We ran LDA+U+SOC on half-Heusler TiCoSb (at 4 GPa) and found that its conduction-band effective mass is 1.67 m_0.
We ran PBEsol on tetragonal Ba2MgCl4I2 [No. 139] (at 0.5 GPa) and found that its conduction-band effective mass is 0.62 m_0.
We ran PBE on cubic Cs2KAsI6 [No. 225] and found that its conduction-band effective mass is 0.39 m_0.
We ran r²SCAN on rhombohedral ordered InP0.8As0.2 [No. 160] and found that its conduction-band effective mass is 0.06 m_0.
When cubic ordered PbHf0.5Ti0.5O3 [No. 225] (+1% biaxial strain in the (001) plane) is calculated with LDA (remark: doubtful), the conduction-band effective mass is 0.78 m_0.
We ran PBE+D3(BJ) on monoclinic ordered WSe1.5S0.5 [No. 8] (+1.5% biaxial strain in the (100) plane) (remark: doubtful) and found that its conduction-band effective mass is 0.56 m_0.
When monoclinic ordered Mg0.5Cd0.25Zn0.25O [No. 6] (+1.12% shear strain between [001] and [010]) is calculated with AM05, the conduction-band effective mass is 0.22 m_0.
When HfTi3O8 [Cmmm] (+1.5% biaxial strain in the (010) plane) is calculated with PBE (remark: doubtful), the conduction-band effective mass is 1.12 m_0.
We ran r²SCAN on monoclinic ordered CdS0.1Se0.9 [No. 8] (+3% shear strain between [010] and [100]) and found that its conduction-band effective mass is 0.10 m_0.
As measured, InP (P63mc) has an electron mass of 0.078 m_e (nanostructure, along c, magneto-photoluminescence up to 29 T). When WZ InP is calculated with PBEsol, the conduction-band effective mass is 0.05 m_0.
When tetragonal ordered Cd0.5Zn0.5Se [No. 115] is calculated with AM05, the conduction-band effective mass is 0.07 m_0.
When rhombohedral ordered In1.5Al0.5O3 [No. 146] is calculated with mBJ, the conduction-band effective mass is 0.30 m_0.
When orthorhombic ordered Mg0.875Zn0.125O [No. 65] is calculated with LDA, the conduction-band effective mass is 0.36 m_0.
When tetragonal ordered Hf0.75Zr0.25O2 [No. 115] (at 6 GPa) is calculated with PBEsol, the conduction-band effective mass is 0.88 m_0.
We ran PBE on trigonal ordered Cd0.5Mg0.5S0.5Se0.5 [No. 156] (+1.5% biaxial strain in the (11-20) plane) and found that its conduction-band effective mass is 0.16 m_0.
When CsAuBr2Cl [Cm] is calculated with PBEsol (remark: doubtful: the gap is so narrow that the bands may be inverted), the conduction-band effective mass is 0.11 m_0.